DFT results

1. InGaAsSb (R3m), (11-20) surface, 4.3 Å film: LDA VBM depth below vacuum 5.2 eV
2. HfZrO4 (P21/m), (010) surface, 7.1 Å film: PBEsol VBM depth below vacuum 5.8 eV
3. 3R-WS2 (R3m), two-dimensional (2D) nanosheet, layer count 2: PBE+D3(BJ) (remark: doubtful) VBM depth below vacuum 5.2 eV; vs measured: WS2 (R3m): ionisation energy = 5.74 eV (film, 1 layer)
4. θ-Al2O3(001) surface (C2/m), 22.0-Å-thick slab: HSE06@PBE VBM depth below vacuum 7.9 eV
5. SiSSe (P3m1), sheet, 2 layers: optB86b-vdW (remark: doubtful) VBM depth below vacuum 5.6 eV
6. TlGaPAs (P3m1), (11-20) surface, 6.1 Å film: PBEsol VBM depth below vacuum 5.2 eV
7. BiSbTe3 (R3m), two-dimensional (2D) nanosheet, layer count 2: HSE06@PBE (remark: doubtful) VBM depth below vacuum 4.9 eV
8. GaAlNAs(11-20) surface (P3m1), 7.1-Å-thick slab: PBEsol VBM depth below vacuum 5.0 eV